DFT results

| formula | space group | system | functional | remark | result | measured |
|---|---|---|---|---|---|---|
| scandium trifluoride (ScF3) | #221 | - | HSE06 hybrid DFT | - | total magnetic moment per atom 0.0 Bohr magnetons per atom | - |
| HfSn2O6 | Pmma | - | HSE06 hybrid DFT | - | calculated Eg (direct) 3.20 eV; calculated fundamental gap including spin–orbit effects 3.20 eV; theoretical density 7.73 g/cm3; energy relative to competing phases 14 meV per atom | - |
| B2MgO5Sr (10-1) surface | #4 | - | r2SCAN meta-GGA | - | surface energy γ 0.9 J/m² | - |
| Cs2ZrW3O12 (cesium zirconium tungsten oxide) | #212 | - | a learned potential, on slabs that it relaxed and DFT didn't | - | area-weighted surface energy of the Wulff shape (MLIP-relaxed slabs, no DFT relaxation) 0.78 J/m²; fractional contribution of the dominant facet family to the Wulff surface area, using MLFF-relaxed rather than DFT-relaxed slabs 61 %; Wulff shape flatness (MLIP-relaxed slabs, no DFT relaxation) 1; Wulff shape elongation (MLIP-relaxed slabs, no DFT relaxation) 1; sphericity of the equilibrium crystal shape from slabs relaxed with a machine-learning potential rather than DFT 0.91 | - |
| baddeleyite (zirconium oxide) | - | neutral V_Zr | r2SCAN meta-GGA | - | ΔM_tot per vacancy 0.00 Bohr magnetons | - |
| NaAlSe2 (sodium aluminum selenide) | #33 | - | HSE06 hybrid DFT | - | calculated band gap 3.8 eV | - |
| Pd4TlSb12 | Im-3 | (100) surface | r2SCAN meta-GGA | perhaps lowered by a distortion | surface energy γ 0.4 J/m² | - |
| Sr3CdSn12O16 (strontium cadmium tin oxide) | #143 | (10-10) face | r2SCAN meta-GGA | - | surface energy γ 0.3 J/m² | - |
| Ta-W-Ir compound TaW2Ir | #129 | - | r2SCAN meta-GGA | - | volume per atom 16 Å3/atom | - |
| BCd2InO5 | #55 | - | r2SCAN meta-GGA | - | elastic shear modulus 46 GPa; Young's modulus of elasticity 126 GPa | - |
| ScZrGe2 | Amm2 | - | r2SCAN+rVV10 | - | elastic shear modulus 70 GPa; Young's modulus of elasticity 175 GPa | - |
| Ni-Cu-Ga compound NiCuGa3 | #156 | - | RPBE | relaxed again to a volume 8% larger than its try's | DFT-RPBE CO adsorption energy -0.89 eV | - |
| monoclinic CuO | C2/c | - | r2SCAN+U | - | heat of formation -0.8 eV atom⁻¹ | formation enthalpy = -155 kJ/mol (monoclinic, 298 K) |
| La3Ga3Mo2O12 (lanthanum gallium molybdenum oxide) | #1 | - | HSE06 hybrid DFT | - | calculated Eg (direct) 3.02 eV; calculated fundamental gap including spin–orbit effects 2.79 eV | - |
| Li2FeO3 | C2/m | - | r2SCAN+U | - | maximum local moment m_max 3.24 Bohr magnetons; spontaneous magnetization 0.00 T; E(lowest non-FM order) − E(FM) -59 meV per magnetic atom | - |
| Li-Y-Mg compound LiYMg6 | #215 | - | r2SCAN meta-GGA | - | elastic shear modulus 13 GPa; Young's modulus of elasticity 36 GPa | - |
| C5N10RbY3 | #15 | - | r2SCAN meta-GGA | - | volume per atom 17 Å3/atom | - |
| cubic lithium sulphide | - | - | r2SCAN meta-GGA | - | volume per atom 15 Å3/atom | volume = 15.62 Å³/atom (diffraction) |
| SrCu2TiS4 (strontium copper titanium sulfide) | #17 | - | r2SCAN+rVV10 | - | volume per atom 22 Å3/atom | - |
| CuMnO2 | Cmcm | - | r2SCAN+U | - | B0 129 GPa | CuMnO2 (monoclinic distorted delafossite, C2/m): bulk modulus = 116 GPa (powder, synchrotron XRD in diamond anvil cell) |
| Li2AgAs (lithium silver arsenide) | #63 | - | r2SCAN+rVV10 | - | heat of formation -0.5 eV atom⁻¹ | - |
| Hf2Se2Si | #166 | - | r2SCAN meta-GGA | - | total magnetic moment per atom 0.0 Bohr magnetons per atom | - |
| ordered Sn0.125Ge0.75Si0.125 | #121 | - | evGW0 | - | calculated band gap 0.6 eV | - |
| AlAsMg10P20Si8 | #82 | - | r2SCAN meta-GGA | - | theoretical density 2.34 g/cm3; energy relative to competing phases 35 meV per atom; E_coh per atom 3.72 eV atom⁻¹ | - |